Simulation summary

Within r²SCAN, tetragonal CuFeF6 (#102) is found to have a volume of 11.9 Å3/atom.
Within r²SCAN, monoclinic Sr(IO3)2 (#15) is found to have a volume of 17.6 Å3/atom. When Sr(IO3)2 (P-1) is measured, the volume is 16.06 Å³/atom (296 K, diffraction).